Simulation summary

* In5GaP6 (P-4m2), +1% uniaxial strain along [001]: r2SCAN+rVV10 computed Eg 1.1 eV
* TiBaO3 (Amm2), external pressure of 9 GPa: PBEsol computed Eg 1.8 eV [measured: TiBaO3 (perovskite, P4mm) at ambient pressure: band gap 3.22 eV]
* Pb3ZrS8, freestanding sheet: HSE06 computed Eg 0.7 eV
* SnSrLi2S4 (I-42m), external pressure of 2 GPa: r²SCAN computed Eg 3.0 eV [measured: SnSrLi2S4 (tetragonal, I-42m) at ambient pressure: band gap 3.1 eV]
* wurtzite MgO (P6_3mc), fixed ZnO cell: HSE06 computed Eg 5.3 eV [measured: unstrained MgO (Fm-3m): band gap 7.8 eV]
* Ca3NAs (Pnma), +1% biaxial strain in the (010) plane: PBE0@PBE computed Eg 2.6 eV
* GaIn2ScO6 (P-6m2), external pressure of 8 GPa: GW (G₀W₀@PBE) computed Eg 3.3 eV
* α-SnWO4, biaxial ε∥ = +2.4%, (010) plane: PBEsol computed Eg 1.3 eV [measured: unstrained SnWO4 (α, orthorhombic, Pnna): band gap 1.7 eV]